Calculated properties

ZrSiC$_{2}$ (space group P6$_{3}$mc), -1% biaxial strain in the (0001) plane by GW (G0W0@PBE) -> calculated band gap 1.07 eV
Li$_{2}$BiSbO$_{6}$ (space group P4/m), at 12 GPa by HSEsol -> calculated band gap 1.44 eV
Zn (space group P6/mmm) by DFT-LDA -> calculated band gap 0.00 eV [expt.: Zn (P63/mmc): band gap 0 eV (a metal, no gap)]
Ga$_{2}$AlSb$_{3}$ (space group Imm2), -1% uniaxial strain along [100] by DFT (PBEsol) -> calculated band gap 0.44 eV